{"compound": "WVC2 (tungsten vanadium carbide)", "space_group": "No. 174", "method": "DFT-PBEsol", "formation energy [eV/atom]": 0.03}
{"compound": "BaNiSn3", "space_group": "I4mm", "system": "+2% biaxial strain in the (001) plane", "method": "SG4", "mean atomic volume [Å^3/atom]": 25.3}
{"compound": "indium tantalate", "space_group": "No. 12", "system": "+1.5% [010] uniaxial strain", "method": "DFT (r2SCAN)", "mean atomic volume [Å^3/atom]": 14.3, "lab value": "unstrained InTaO4 (P2/c): volume = 11.98 Å³/atom (diffraction)"}
{"compound": "W2Si", "space_group": "I4/mcm", "method": "DFT-PBEsol", "ρ × λ parallel to the c axis [10⁻¹⁶ Ω m²]": 6.315}